Simulation summary

At the GFN1-xTB (tight binding) level, PbGe₉ [I4̄m2] (biaxial ε_∥ = +0.5%, (100) plane) shows a volume of 25.9 Å³ per atom.

According to r2SCAN meta-GGA, SrRhO₆I [P312] has a volume of 14.1 Å³ per atom.

At the r2SCAN meta-GGA level, YSc₄GaN₆ [P2/m] (uniaxial strain ε = +4.5% along [100]) shows a volume of 12.1 Å³ per atom.

According to r2SCAN meta-GGA, Hf₃Nb₂O₁₀ [R3̄m] has a volume of 10.5 Å³ per atom.

According to r2SCAN meta-GGA, V₆Cu₃Ag [Amm2] has a volume of 13.2 Å³ per atom.

According to HSE06+D3(BJ), C₈H₆N₂O₂S₄ [P1̄] has a volume of 12.3 Å³ per atom. Measurements on it find a volume of 12.81 Å³/atom (298 K, diffraction).

According to MACE-MPA-0 (machine-learned potential), Sr2OsBiO6 [R-3] has a volume of 14.9 Å³ per atom.

At the DFT-LDA level, PbSn₂Mg₂Te₅ [I4mm] (uniaxial strain ε = +2% along [110]) shows a volume of 29.9 Å³ per atom.

At the HSE06 hybrid DFT level, TaPt6Sn [P4/mmm] shows a volume of 15.9 Å³ per atom.

At the PET-OMat-S (machine-learned potential) level, Mn₃Sn₂ [Pnma] (biaxial ε_∥ = -1.5%, (001) plane) shows a volume of 16.8 Å³ per atom.

According to SCAN, Sr₂CdSeO₆ [Fm3̄m] has a volume of 12.8 Å³ per atom.

According to SevenNet-0 (machine-learned potential), Au₂In₂Sb [P3̄m1] (biaxial ε_∥ = -1%, (0001) plane) has a volume of 24.6 Å³ per atom.